Computed values

DFT (LDA) run on Ir6CrZr (P4/mmm, No. 123) finished: bulk modulus K = 338 GPa
DFT-PBEsol run on ScNiTlF6 (P312, No. 149) finished: bulk modulus K = 39 GPa
DFT-r2SCAN run on LuSbO3 (R3m, No. 160) finished: bulk modulus K = 78 GPa
DFT-HSE06 run on WV4 (I4/m, No. 87) finished: bulk modulus K = 228 GPa
MACE-MPA-0 (machine-learned potential) run on Ca3SO6 (R-3, No. 148) finished: bulk modulus K = 128 GPa
DFT-PBEsol run on NiOsY2Ge4 (Amm2, No. 38) finished: bulk modulus K = 113 GPa
MACE-MPA-0 (machine-learned potential) run on Mn14VCo (P4/mmm) finished: bulk modulus K = 116 GPa
EAM (force field) run on Fe2PtPd (Pmmm) finished: bulk modulus K = 187 GPa
PET-OMat-S (machine-learned potential) run on Fe10AlGa5 (Immm) finished: bulk modulus K = 118 GPa
r²SCAN+rVV10 run on rock salt tin selenide (Fm-3m, No. 225) finished: bulk modulus K = 56 GPa [measured: SnSe (alpha-SnSe, GeS type, orthorhombic Pnma): bulk modulus = 31.1 GPa (synchrotron powder XRD in DAC)]
DFT-r2SCAN run on ordered Ir2Si0.5Ge0.5 (Pmn2_1, No. 31), in the Co4SiGe lattice finished: bulk modulus K = 826 GPa
DFT (LDA) run on TiNiPb (F-43m), on the lattice of TiPtPb finished: bulk modulus K = 63 GPa